First-principles data

crystal & space group & system & theory & remark & result & experiment \\
\hline
CGe$_3$Si$_2$ & #156 & (10-10) in-plane biaxial strain of +2% & PET-OMAD-S (machine-learned potential) & - & energy relative to the unstrained cell 8.513 meV/atom; mean in-plane stress, positive in tension 3.691 GPa & - \\
Ge$_2$IrY & #63 & under 3 GPa & r2SCAN meta-GGA & - & volume 18.9 Å³/atom & - \\
FeHgLa$_2$O$_6$ & #146 & ordered, space group R3, 43% unlike pairs & PET-OMat-S (machine-learned potential) & - & highest zone-centre vibration of the computed cell 603.6 cm⁻¹; energy relative to the R-3 order with 57% unlike pairs 38.70 meV/atom & - \\
In6AlP5Sb2 & R3m & +1.2% biaxial strain in the (0001) plane & MACE-MPA-0+D3(BJ) (machine-learned potential) & - & energy relative to the unstrained cell 2.671 meV/atom; mean in-plane stress, positive in tension 1.300 GPa & - \\
FITeZr & #6 & - & PET-MAD-S 1.6+D3(BJ) (machine-learned potential) & - & energy relative to the R3m order with 40% unlike pairs 20.94 meV/atom & - \\
Nb2Cr3N5 & P-6m2 & - & DFT-LDA & doubtful: it includes the strain energy of another functional's geometry & formation energy -1.25 eV/atom & - \\
B2 PbSe & - & under 4 GPa & GFN1-xTB (tight binding) & - & volume 22.0 Å³/atom & PbSe (Fm-3m) at ambient pressure: volume 28.45 Å³/atom (120 K, diffraction) \\
Sr2RuCoO6 & C2/m & - & GGA-PBEsol & - & density of states within about 0.2 eV of the Fermi level 1.012 states/eV per atom & - \\
AlBa$_4$ & #87 & - & PET-OMAD-S (machine-learned potential) & - & formation energy -0.05 eV/atom & - \\
Cd$_4$MgS$_3$Se$_2$ & #160 & - & r2SCAN meta-GGA & - & formation energy -0.92 eV/atom & - \\
Cd$_2$CuGaS$_4$ & #121 & - & HSE06 hybrid DFT & - & computed band gap 1.92 eV & - \\
HfS$_8$Zr$_3$ & #12 & +3.6% [010]/[100] shear strain & DFT-LDA & - & computed smallest direct gap 0.796 eV & - \\
NbReSe$_8$Ta$_2$ & #25 & - & HSE06 hybrid DFT & doubtful: it includes the strain energy of another functional's geometry & formation energy -0.86 eV/atom & - \\
SSe$_7$Sn$_3$Ta & #156 & - & DFT-LDA & - & volume 23.3 Å³/atom & - \\
NbSi$_2$TaY$_2$ & #115 & - & MS1 & - & density of states within about 0.2 eV of the Fermi level 0.991 states/eV per atom & - \\
SiO2 & P21/c & - & r2SCAN meta-GGA & - & lowest optical phonon at the zone centre (negative if imaginary) 11.80 cm⁻¹ & - \\